[DFT (PBEsol)] face-centered cubic platinum (remark: doubtful): bulk modulus = 288 GPa; vs measured: bulk modulus = 273 GPa (300 K, isothermal, Vinet equation-of-state fit to shock and static data)
[DFT-LDA] PdNiSi2 (P21/m), +4.5% biaxial strain in the (001) plane: density of states within about 0.2 eV of the Fermi level = 0.307 states/eV per atom
[PBE+D3] Al3PAsSb (Imm2) (remark: doubtful): mean electron effective mass = 0.35 m_e
[DFT-LDA] Mg₂CdZn₅O₈ (Cm), under biaxial strain of +1% in the (001) plane: volume = 12.0 Å³/atom
[PBE+D3(BJ)] Cd₃Sn₅O₈ (Imm2) (remark: doubtful: the gap is so narrow that the bands may be inverted): mean electron effective mass = 1.50 m_e
[DFT (PBEsol)] layered lithium cobalt dioxide, uniaxial strain ∥ [0001]: +3%: energy relative to the unstrained cell = 3.989 meV/atom, uniaxial stress, positive in tension = 5.868 GPa
[MACE-MPA-0 (machine-learned potential)] PbSn4S5 (I4/mmm), -2% uniaxial strain along [001]: volume = 25.2 Å³/atom
[DFT-LDA] MnMoGe₂ (P2₁), under biaxial strain of +2% in the (001) plane, other dimensions fixed: net magnetic moment = 0.60 μB/atom
[DFT (PBE)] hexagonal dipalladium silicide: density of states within about 0.2 eV of the Fermi level = 0.236 states/eV per atom
[DFT (PBE)] InGa₃P₄ (P3m1): elastic Debye temperature = 378.3 K
[DFT (PBEsol)] Mg₂CdZn₅Se₈ (R3m): volume = 24.5 Å³/atom
[r2SCAN meta-GGA] Pb₂CdSeTe₂ (I4mm), under biaxial strain of +3% in the (001) plane: theoretical band gap = 0.00 eV
[DFT (PBEsol)] KOs₂O₆ (Fd-3m): lattice constant a = 10.07 Å, density = 6.711 g/cm³, mean distance to the nearest neighbour = 2.033 Å; vs measured: a = 10.086 Å (diffraction)
[MACE-MPA-0+D3(BJ) (machine-learned potential)] orthorhombic gadolinium scandium oxide, under biaxial strain of +3% in the (001) plane: energy relative to the unstrained cell = 19.03 meV/atom, mean in-plane stress, positive in tension = 7.835 GPa
[MACE-MPA-0 (machine-learned potential)] Mn₅CuSe₆ (R-3) (remark: not the ground state): bulk modulus = 56 GPa
[SCAN] SnPbSi₁₄ (P-42m) (remark: doubtful: it includes the strain energy of another functional's geometry): formation energy = 0.13 eV/atom